Measurements on Li2WO4 (C2/c) find a volume of 10.36 Å³/atom (diffraction). Within r²SCAN, Li2WO4 in Fd-3m is found to have a volume per atom of 10.8 Å³/atom. Within r2SCAN+rVV10, cubic Cl6InTl3 in Fm-3m is found to have a volume per atom of 31.8 Å³/atom. In experiments on BrLaO (P4/nmm), the volume is 21.31 Å³/atom (diffraction). Within GGA-PBE, tetragonal BrLaO in P4/nmm is found to have a volume per atom of 24.7 Å³/atom. In experiments on CrTe (P63/mmc), the volume is 21.31 Å³/atom (diffraction). Within r²SCAN, NiAs-type CrTe in P6_3/mmc is found to have a volume per atom of 23.8 Å³/atom. Measurements on FeO3Ti (R-3) find a volume of 10.53 Å³/atom (diffraction). tetragonal FeO3Ti in P4_2/nmc was studied in r2SCAN+U, where its volume per atom equals 10.2 Å³/atom. Experiment gives KTe (P63/mmc) a volume of 42.70 Å³/atom (diffraction). Within HSE, KTe in P63/mmc is found to have a volume per atom of 42.8 Å³/atom. monoclinic Cu2F5H4N in Cc was studied in r²SCAN, where its volume per atom equals 9.8 Å³/atom. Within r²SCAN, orthorhombic BaPb6Rh3 in Cmcm is found to have a volume per atom of 25.8 Å³/atom. orthorhombic KNbSe3 in Cmc2_1 was studied in r²SCAN, where its volume per atom equals 28.4 Å³/atom. When CuRb2Se4Ta (Fddd) is measured, the volume is 31.01 Å³/atom (diffraction). monoclinic CuRb2Se4Ta in C2 was studied in r2SCAN+rVV10, where its volume per atom equals 30.2 Å³/atom. Within GGA-PBE, rhombohedral Rh15Sm2 in R-3m is found to have a volume per atom of 16.1 Å³/atom. triclinic CuGaI6Rb2 in P1 was studied in r2SCAN+rVV10, where its volume per atom equals 41.1 Å³/atom.